{"compound": "ordered Sn0.6Ge0.4", "space_group": "C2, no. 5", "system": "Va_{Sn}^{0} center (site 6 of 6), 30-atom cell", "method": "mBEEF", "DOS near EF (about ±0.4 eV) [states/eV per atom]": 0.270}
{"compound": "Sr6Rh2Ag(10-10) surface", "space_group": "P-31m, no. 162", "system": "12.7 Å film", "method": "DFT-HSE06", "calculated E_gap [eV]": 0.00}
{"compound": "NaY3SiS7", "space_group": "P63", "system": "neutral Na interstitial, 24-atom cell", "method": "SCAN", "net spin magnetisation per cell [μ_B]": 0.999, "largest on-site spin moment [μ_B]": 0.315}
{"compound": "CoCu7(010) surface", "space_group": "P2_1/m, no. 11", "system": "3.7 Å film", "method": "HSEsol", "remark": "doubtful: the result may owe much to the strain of another method's geometry", "magnetic moment per atom [μ_B/atom]": 0.28}
{"compound": "La2TiRh4Si3", "space_group": "C222, no. 21", "system": "Zn_{Si} center (4-fold site), 1 in 9", "method": "r2SCAN+SOC", "remark": "doubtful: it includes the strain energy of another functional's geometry", "energy of substitution [eV]": 1.28}
{"compound": "ordered Al0.5Ga0.5B2", "space_group": "Immm, no. 71", "method": "RPA@r2SCAN", "formation energy referenced to the P6/mmm phases of AlB2 and GaB2 [meV atom⁻¹]": 11.39}
{"compound": "PtCu3", "space_group": "I4/mmm", "system": "Li substituting for Cu (site 2 of 2), 1 in 24", "method": "HSE12s", "DOS near EF (about ±0.4 eV) [states/eV per atom]": 0.226}
{"compound": "MgGa2SnAs4", "space_group": "I-42m, no. 121", "system": "Cd_{Ga} center, 1 in 10", "method": "DFT-PBEsol", "remark": "doubtful", "energy of substitution [eV]": 0.90}
{"compound": "Sr2CdAl7", "space_group": "P-4m2", "method": "DFT-PBEsol", "DOS near EF (about ±0.4 eV) [states/eV per atom]": 0.248}
{"compound": "Sc12SbAsSe10", "space_group": "C2/m, no. 12", "method": "mBEEF", "DOS near EF (about ±0.4 eV) [states/eV per atom]": 0.581}
{"compound": "T′-lanthanum cuprate", "space_group": "I4/mmm, no. 139", "system": "H_{O} center (6-fold site), 1 in 20", "method": "SevenNet-l3i5 (machine-learned potential)", "energy of substitution [eV]": 2.07}
{"compound": "Ti4Mn4Co4SnGe3", "space_group": "P-43m, no. 215", "method": "DFT-HSE06", "mean atomic volume [Å3/atom]": 12.3}
{"compound": "SnGe4Si", "space_group": "Cm", "method": "DFT-PBEsol", "formation energy from the elements [eV per atom]": 0.05}
{"compound": "RbMgIrCl6", "space_group": "P312, no. 149", "method": "SevenNet-l3i5 (machine-learned potential)", "elastic stiffness constant C44 [GPa]": 7.28, "Hill-averaged Poisson ratio": 0.325, "isotropic aggregate VP [km s⁻¹]": 3.238, "transverse acoustic velocity vT in polycrystalline form [km s⁻¹]": 1.649, "Debye temperature (elastic) [K]": 179.6}
{"compound": "tricopper antimonide (Cu3Sb)", "space_group": "R-3m, no. 166", "method": "TM", "remark": "doubtful", "DOS near EF (about ±0.4 eV) [states/eV per atom]": 0.270}
{"compound": "2H-SiC", "space_group": "P63mc", "system": "Au substituting for Si, 1 in 36", "method": "DFT-HSE06", "remark": "doubtful: the moment doesn't fit the electron count, so bands are partly filled on this k-mesh", "calculated widest band gap in the vicinity of the Fermi level [eV]": 1.637, "calculated E_LUMO − E_HOMO [eV]": 0.000, "net spin magnetisation per cell [μ_B]": 1.5, "largest on-site spin moment [μ_B]": 0.314, "measured": "undoped SiC (2H, P63mc): band gap 3.3 eV"}
{"compound": "Zr3Cu4Ge2", "space_group": "P31m, no. 157", "system": "Li_{Cu} center (9-fold site), 1 in 12", "method": "SevenNet-0 (machine-learned potential)", "energy of substitution [eV]": 0.39}
{"compound": "TaNbW2Co12", "space_group": "P3m1, no. 156", "system": "Va_{Co}^{0} center (next to 8 Co, 2 Nb, 1 Ta and 1 W), 48-atom cell", "method": "DFT-r2SCAN", "mean outward displacement of first-shell atoms from the defect site [Å]": -0.020, "maximum displacement of a host atom from its unrelaxed position [Å]": 0.086}
{"compound": "BaLa2SnO6", "space_group": "P2_1/c, no. 14", "method": "DFT-r2SCAN", "mean atomic volume [Å3/atom]": 16.3}
{"compound": "Bi4Si3O12", "space_group": "I-43d", "system": "Mg substituting for Si, 1 in 6", "method": "mTASK", "calculated widest band gap in the vicinity of the Fermi level [eV]": 5.252, "calculated E_LUMO − E_HOMO [eV]": 0.120, "measured": "undoped Bi4Si3O12 (I-43d): optical gap 4.35 eV (single crystal, transmission cut-off wavelength)"}
{"compound": "Sc2Pd2Sn(100) surface", "space_group": "P4/mbm, no. 127", "system": "7.5 Å film", "method": "DFT-r2SCAN", "work function φ [eV]": 3.58}
{"compound": "MgZr3Pt2PdIn2", "space_group": "Amm2", "system": "(010) surface, 6.5 Å film", "method": "DFT-r2SCAN", "DOS near EF (about ±0.2 eV) [states/eV per atom]": 1.034}
{"compound": "CoGaGe", "space_group": "Pnma, no. 62", "method": "PBEsol+DMFT", "largest paramagnetic-state d-shell local moment at long times [μ_B]": 0.123, "max. instantaneous d moment [μ_B]": 1.356}
{"compound": "Sc5Ir6Sn", "space_group": "C2/m, no. 12", "method": "rev-vdW-DF2", "DOS near EF (about ±0.4 eV) [states/eV per atom]": 0.331}